According to r2SCAN+D3(BJ), NbMo₂S₃Se₃ (No. 156) has an atomic volume of 19.4 A^3/atom. According to DFT (PBE), cubic BZO (initial space group P4mm) has a wavenumber of the lowest-lying optical phonon at the Brillouin zone centre (negative if imaginary) of 98.40 1/cm, a direction-averaged optical dielectric constant of 4.877, a long-wavelength index of refraction (isotropic average) of 2.208 and a birefringence n_∥ − n_⊥ relative to the optic axis of 0.000. Measurements on BaZrO3 (Pm-3m) find an electronic permittivity of 4. According to DFT (PBEsol), alpha-quartz SiO2 (P3121) (+2% uniaxial strain along [0001], other dimensions held) has a wavenumber of the lowest-lying optical phonon at the Brillouin zone centre (negative if imaginary) of 115.7 1/cm, a direction-averaged optical dielectric constant of 2.456, a long-wavelength index of refraction (isotropic average) of 1.567 and a birefringence n_∥ − n_⊥ relative to the optic axis of 0.016. Measurements on unstrained SiO2 (quartz, P3121) find a refractive index of 1.5 (rounded) and a size of the birefringence of 0.0091 (single crystal, at 589 nm, positive uniaxial). Measurements on unstrained SiO2 (α-quartz, P3121) find an electronic permittivity of 2.4. At the r2SCAN+rVV10 level, C15 ZrMo2 (Fd-3m) shows an average DOS within approximately ±0.2 eV of the Fermi level of 0.513 states/eV per atom. At the PBE+D3(BJ) level, indium monotelluride (No. 194) shows a theoretical density of 5.681 g/cm3, an average nearest-neighbor distance of 2.824 Å, a cell length a of 4.315 Å, a unit-cell parameter c of 17.58 Å and an average distance from the Te site to its 3 nearest neighbors of 2.859 Å. As measured, InTe (tetragonal, I4/mcm) has a density of 6.29 g/cm³. At the DFT (PBE) level, PbAl2TiO6 (Imm2) (remark: doubtful) shows an electron band mass of 2.57 mₑ. According to PBE0@PBE, lanthanum lutetium oxide (No. 62) (under 4 GPa pressure) has a computed direct gap E_g,dir of 8.283 eV. Experimentally, LaLuO3 (Pnma) has an optical gap of 5.6 eV (at an unstated temperature, on a single crystal). At the r2SCAN+D4 level, Al4Se3S (P3m1) shows an atomic volume of 24.3 A^3/atom. At the DFT (PBEsol) level, CuMnO₂ (No. 2) ((001)-plane biaxial strain: +3%) (remark: doubtful) shows an orientationally averaged effective hole mass (harmonic average) of 3.142 mₑ. According to PET-OMat-S (machine-learned potential), K₂HfMoO₆ (No. 123) has a wavenumber of the lowest-lying optical phonon at the Brillouin zone centre (negative if imaginary) of -270.7 1/cm. At the LAK level, cobalt (No. 225) shows an atomic volume of 11.6 A^3/atom. When Co (Fm-3m) is measured, the volume is 11.13 Å³/atom (291 K, diffraction). At the DFT (PBEsol) level, ZrSnO4 (Cmmm) shows a static ε_r of 19.4.